{"compound": "cubic elpasolite Cs2NaYF6", "method": "PET-OMAD-S (machine-learned potential)", "volume [Å³/atom]": 18.3}
{"compound": "2H-SiC", "system": "+3% biaxial strain parallel to (0001)", "method": "PET-MAD-S 1.6 (machine-learned potential)", "volume [Å³/atom]": 10.9, "observed": "unstrained SiC (P63mc): volume 10.34 Å³/atom (diffraction)"}
{"compound": "Zn3NSb", "space_group": "Pm-3m", "method": "PET-OMAD-S (machine-learned potential)", "volume [Å³/atom]": 15.0}
{"compound": "gamma-CuBr", "space_group": "F-43m", "method": "GFN1-xTB (tight binding)", "volume [Å³/atom]": 24.5, "observed": "volume 23.09 Å³/atom (diffraction)"}